First-principles data

With LAK, we obtain for SrMgLaIn [P4mm] a density of states within about 0.2 eV of the Fermi level of 0.713 states/eV per atom and a mean Fermi velocity of 3.519 10⁵ m/s.
With r²SCANh, we obtain for In2MnSnS4 [I-42m] a magnetic moment of 0.0 μB per atom.
Calculations on L10 MnIr [P4/mmm] (+0.75% uniaxial strain parallel to [001]) with HSE06 hybrid DFT yield a magnetic moment of 0.0 μB per atom.
Calculations on the sodium gold oxide NaAuO$_{2}$ [C2/m] with SevenNet-0+D3(BJ) (machine-learned potential) yield a formation energy of -0.8 eV per atom.
Calculations on L12 CrNi3 [Pm-3m] (+2% uniaxial strain along [001], other dimensions held) with HSE06 hybrid DFT (remark: doubtful) yield an energy relative to the unstrained cell of 4.326 meV/atom and a uniaxial stress, positive in tension of 2.756 GPa.
Calculations on the iridium germanide IrGe$_{2}$ [Pnnm] with HSE12s yield a volume of 17 Å³ per atom.
Calculations on Ta$_{4}$Cu$_{3}$ intermetallic [P6/mmm] with DFT (PBEsol) yield a density of states within about 0.2 eV of the Fermi level of 0.777 states/eV per atom, a shear modulus (Hill average) of 93.04 GPa, a Young's modulus (Hill average) of 242.3 GPa, an elastic constant C11 of 337.7 GPa, an elastic constant C12 of 159.7 GPa and an elastic constant C13 of 109.1 GPa.
With DFT (PBEsol), we obtain for PtRh$_{2}$Ga intermetallic [Cmmm] (remark: without LO-TO splitting) a highest zone-center phonon of 250 cm⁻¹.
With HSE06 hybrid DFT, we obtain for TaNi intermetallic [P4/nmm] a density of states within about 0.2 eV of the Fermi level of 0.406 states/eV per atom and a mean Fermi velocity of 5.302 10⁵ m/s.
Calculations on Sn$_{3}$C$_{2}$Ge [Imm2] with MACE-MPA-0 (machine-learned potential) yield a formation energy of 0.6 eV per atom.
With HSE06 hybrid DFT, we obtain for Al$_{2}$SbBi [I-42d] a computed band gap of 1.2 eV.
Calculations on Cs2NaAuO [P4/mmm] with DFT-LDA yield a computed band gap of 0.4 eV.
With DFT (PBEsol), we obtain for CaIrGaSi [R3m] (on the lattice of CaIrGaAl) a density of states within about 0.2 eV of the Fermi level of 0.453 states/eV per atom, a mean Fermi velocity of 6.217 10⁵ m/s, a Drude plasma energy (mean over directions) of 4.986 eV, a Drude plasma energy (in the basal plane) of 5.416 eV, a Drude plasma energy (along c) of 3.991 eV and a resistivity times mean free path, ρλ (mean over directions) of 13.46 10⁻¹⁶ Ω m².
Calculations on the yttrium platinum telluride Y$_{2}$PtTe [R3m] with HSE06 hybrid DFT yield a formation energy of -1.5 eV per atom.
With DFT (PBEsol), we obtain for CsYZnSe3 [Cmcm] a formation energy of -1.4 eV per atom.
Calculations on LiScPb2O6 [R3] with r2SCAN meta-GGA yield a volume of 13 Å³ per atom.
Calculations on Zr$_{2}$NiIn intermetallic [P4/mmm] with DFT (PBEsol) yield a computed band gap of 0.0 eV.
Calculations on MgHg2Se3 [Cm] with HSE06 hybrid DFT yield a volume of 28 Å³ per atom.
With DFT-LDA, we obtain for B$_{4}$N$_{2}$PAs [P3m1] (+0.75% [11-20]/[0001] shear strain) a density of states within about 0.2 eV of the Fermi level of 0.063 states/eV per atom.
Calculations on Cu$_{2}$RhAl$_{3}$ intermetallic [Cmmm] with HISS+SOC yield a volume of 13 Å³ per atom.
Calculations on In2GaAlSb2AsP [Cm] with DFT (PBEsol) yield a computed band gap of 0.2 eV.
With HSE06 hybrid DFT, we obtain for TaAl$_{2}$ intermetallic [Cmmm] a formation energy of -0.3 eV per atom.
With r2SCAN meta-GGA, we obtain for KIF$_{6}$ [R-3] a formation energy of -2.0 eV per atom.
With DFT-LDA, we obtain for BiSn$_{3}$SbSe$_{6}$ [P312] a transverse speed of sound in a polycrystal of 1.798 km/s and an elastic Debye temperature of 197.9 K.
With LDA (VWN), we obtain for TbSBr [Pmmn] (remark: not the ground state) a magnetic moment of 2.0 μB per atom.
Calculations on LaGaIn2O6 [R-3] with SevenNet-l3i5 (machine-learned potential) yield a bulk modulus of 117 GPa.
Measurements on unstrained KH (Fm-3m) find a volume of 23.15 Å³/atom (diffraction). Calculations on B2 KH (+2.4% equibiaxial strain in (001)) with PBE0 yield a volume of 21 Å³ per atom.
With DFT (PBEsol), we obtain for TaWCo$_{4}$ intermetallic [Cmmm] a density of 13.48 g/cm³, a mean distance to the nearest neighbour of 2.522 Å, a lattice constant a of 4.331 Å, a lattice constant b of 7.891 Å, a lattice constant c of 4.327 Å and a mean distance from the Co site to its 8 nearest neighbours of 2.537 Å.
Calculations on Cd2MgSTe2 [Imm2] with HSE06 hybrid DFT yield a computed smallest direct gap of 1.763 eV.
With DFT-LDA, we obtain for Zn$_{2}$Hg$_{4}$S$_{3}$Se$_{3}$ [P3m1] (remark: without LO-TO splitting) a highest zone-center phonon of 327 cm⁻¹.
With DFT (PBEsol), we obtain for In$_{6}$NP$_{4}$As [P3m1] (under 0.5 GPa pressure) a volume of 24 Å³ per atom.
Calculations on Ni$_{2}$Al intermetallic [I4/mcm] (under 8 GPa pressure) with DFT (PBEsol) yield a lowest optical phonon at the zone centre (negative if imaginary) of -66.37 cm⁻¹.